Q: What does r²SCAN give for MoGaO$_{4}$ (I4$_{1}$md, No. 109)?
A: The lattice constant a is 6.400 Å, the lattice constant c is 6.214 Å, the density is 5.993 g/cm³, the mean distance to the nearest neighbour is 1.902 Å and the mean distance from Ga to its 6 nearest neighbours is 1.970 Å.

Task: estimate the r²SCAN result for Cd$_{2}$OS (P3m1, No. 156) (under an applied pressure of 1 GPa).
Answer: lattice constant a 3.840 Å, lattice constant c 6.335 Å, density 5.602 g/cm³, mean distance to the nearest neighbour 2.276 Å, shortest distance from O to its first shell of neighbours 2.176 Å and longest distance from O to its first shell of neighbours 2.284 Å

Task: estimate the r²SCAN result for Si$_{5}$C$_{3}$ (I$\bar{4}$2m, No. 121) (+1.5% strain applied along the [001] axis).
Answer: lattice constant a 4.629 Å, lattice constant c 9.346 Å, density 2.926 g/cm³, mean distance to the nearest neighbour 1.970 Å, shortest distance from C to its first shell of neighbours 1.922 Å and longest distance from C to its first shell of neighbours 1.966 Å

Q: What does r²SCAN give for BiInO3 (Pna21)?
A: The lattice constant a is 5.965 Å, the lattice constant b is 5.625 Å, the lattice constant c is 8.434 Å, the density is 8.727 g/cm³, the mean distance to the nearest neighbour is 2.157 Å and the shortest distance from In to its first shell of neighbours is 2.140 Å.
Experiment gives it a = 5.955, b = 5.602, c = 8.386 Å (diffraction, on the paper's own axes).

Task: estimate the HSE result for Zn$_{3}$V$_{2}$O$_{8}$ (Cmce, No. 64).
Answer: lattice constant a 6.102 Å, lattice constant b 11.55 Å, lattice constant c 8.255 Å, density 4.863 g/cm³, mean distance to the nearest neighbour 1.778 Å and mean distance from V to its 4 nearest neighbours 1.711 Å
When Zn3V2O8 (Cmce) is measured, a = 6.114, b = 11.53, c = 8.301 Å (powder X-ray diffraction, on the paper's own axes) and the density is 5000 kg/m³, or 5 g/cm³.

Task: estimate the r2SCAN+D3(BJ) result for Pt$_{5}$S$_{3}$Se$_{5}$Te$_{2}$ (P3m1, No. 156) ((0001) in-plane biaxial strain of -3%).
Answer: lattice constant a 3.619 Å, lattice constant c 27.93 Å, density 9.022 g/cm³, mean distance to the nearest neighbour 2.481 Å, shortest distance from Pt to its first shell of neighbours 2.413 Å and longest distance from Pt to its first shell of neighbours 2.618 Å

Q: What does r²SCAN give for Ga$_{2}$Al$_{3}$P$_{5}$ (R3m, No. 160) (under an applied pressure of 4 GPa)?
A: The lattice constant a is 3.814 Å, the lattice constant c is 46.71 Å, the density is 3.176 g/cm³, the mean distance to the nearest neighbour is 2.334 Å, the shortest distance from Ga to its first shell of neighbours is 2.327 Å and the longest distance from Ga to its first shell of neighbours is 2.335 Å.

Task: estimate the r²SCAN result for MgYCo$_{4}$ (F$\bar{4}$3m, No. 216).
Answer: lattice constant a 7.019 Å, density 6.703 g/cm³ and mean distance to the nearest neighbour 2.623 Å

Task: estimate the r²SCAN result for Y$_{2}$ScInN$_{4}$ (Cmmm, No. 65) (under an applied pressure of 8 GPa).
Answer: lattice constant a 6.603 Å, lattice constant b 9.387 Å, lattice constant c 3.326 Å, density 6.342 g/cm³, mean distance to the nearest neighbour 2.303 Å and shortest distance from Y to its first shell of neighbours 2.345 Å

Q: What does r2SCAN+D3(BJ) give for BiSbTe5 (Cm) (-2% uniaxial strain along [010])?
A: The lattice constant a is 15.37 Å, the lattice constant b is 4.115 Å, the lattice constant c is 9.297 Å, the density is 6.123 g/cm³, the mean distance to the nearest neighbour is 2.923 Å and the shortest distance from Sb to its first shell of neighbours is 2.858 Å.

Q: What does r²SCAN give for L12 NbIr$_{3}$?
A: The lattice constant a is 3.899 Å, the density is 18.75 g/cm³ and the mean distance to the nearest neighbour is 2.757 Å.
Experimentally, NbIr3 (Pm-3m) has a = 3.893 Å (diffraction) and a density of 18.8 g/cm³ (L12).

Q: What does HSE give for AcCuF$_{6}$ (C2/m, No. 12) (under an applied pressure of 5 GPa)?
A: The lattice constant a is 6.093 Å, the lattice constant b is 7.049 Å, the lattice constant c is 4.657 Å, the density is 6.890 g/cm³, the mean distance to the nearest neighbour is 1.953 Å and the shortest distance from Ac to its first shell of neighbours is 2.614 Å.

Task: estimate the r²SCAN result for Mg$_{2}$ZnN$_{2}$ (C2/m, No. 12).
Answer: lattice constant a 11.13 Å, lattice constant b 3.872 Å, lattice constant c 7.378 Å, density 3.557 g/cm³, mean distance to the nearest neighbour 1.974 Å and β of the conventional cell 123.5 °

Task: estimate the r²SCAN result for ZrTiZn (I4mm, No. 107).
Answer: lattice constant a 3.167 Å, lattice constant c 10.91 Å, density 6.203 g/cm³ and mean distance to the nearest neighbour 2.803 Å

Q: What does r²SCAN give for In$_{2}$Al$_{2}$NP$_{3}$ (P3m1, No. 156)?
A: The lattice constant a is 3.857 Å, the lattice constant c is 12.71 Å, the density is 3.962 g/cm³ and the mean distance to the nearest neighbour is 2.305 Å.

Task: estimate the r²SCAN result for TaRuCo (P6$_{3}$/mmc, No. 194) (under an applied pressure of 6 GPa).
Answer: lattice constant a 4.195 Å, lattice constant c 5.245 Å, density 14.16 g/cm³, mean distance to the nearest neighbour 2.489 Å, shortest distance from Ru to its first shell of neighbours 2.622 Å and longest distance from Ru to its first shell of neighbours 2.754 Å

Q: What does r²SCAN give for GaAlN$_{2}$ (Pmc2$_{1}$, No. 26)?
A: The lattice constant a is 3.147 Å, the lattice constant b is 5.442 Å, the lattice constant c is 5.095 Å, the density is 4.747 g/cm³, the mean distance to the nearest neighbour is 1.902 Å and the shortest distance from N to its first shell of neighbours is 1.885 Å.

Q: What does r²SCAN give for MgCd2WO6 (R3) (at 2.5 GPa)?
A: The lattice constant a is 5.402 Å, the lattice constant c is 13.53 Å, the density is 7.709 g/cm³, the mean distance to the nearest neighbour is 1.986 Å, the shortest distance from W to its first shell of neighbours is 1.901 Å and the longest distance from W to its first shell of neighbours is 1.941 Å.

Q: What does r²SCAN give for LiCdInSe$_{3}$ (Cm, No. 8) ((001) in-plane biaxial strain of +1.2%)?
A: The lattice constant a is 14.26 Å, the lattice constant b is 4.286 Å, the lattice constant c is 5.937 Å, the density is 4.763 g/cm³, the mean distance to the nearest neighbour is 2.569 Å and the shortest distance from Se to its first shell of neighbours is 2.515 Å.

Task: estimate the r²SCAN result for WGe$_{5}$C$_{6}$ (C222, No. 21) (under an applied pressure of 12 GPa).
Answer: lattice constant a 4.511 Å, lattice constant b 13.72 Å, lattice constant c 4.527 Å, density 7.338 g/cm³, mean distance to the nearest neighbour 1.959 Å and shortest distance from Ge to its first shell of neighbours 1.950 Å

Q: What does HSE give for Cs3Au2Br (Immm)?
A: The lattice constant a is 5.242 Å, the lattice constant b is 7.419 Å, the lattice constant c is 15.79 Å, the density is 4.720 g/cm³ and the mean distance to the nearest neighbour is 3.692 Å.

Q: What does r²SCAN give for CaIr$_{2}$SiGe (I4mm, No. 107)?
A: The lattice constant a is 4.120 Å, the lattice constant c is 10.17 Å, the density is 10.10 g/cm³, the mean distance to the nearest neighbour is 2.546 Å, the shortest distance from Si to its first shell of neighbours is 2.366 Å and the longest distance from Si to its first shell of neighbours is 2.554 Å.

Q: What does r²SCAN give for AgTlSSe (I212121)?
A: The lattice constant a is 5.958 Å, the lattice constant b is 6.121 Å, the lattice constant c is 12.01 Å, the density is 6.421 g/cm³, the mean distance to the nearest neighbour is 2.576 Å and the mean distance from Ag to its 4 nearest neighbours is 2.596 Å.

Q: What does r²SCAN give for Ir$_{2}$PdGa$_{3}$ (P4/mmm, No. 123)?
A: The lattice constant a is 2.918 Å, the lattice constant c is 9.947 Å, the density is 13.73 g/cm³, the mean distance to the nearest neighbour is 2.632 Å and the mean distance from Ga to its 12 nearest neighbours is 2.737 Å.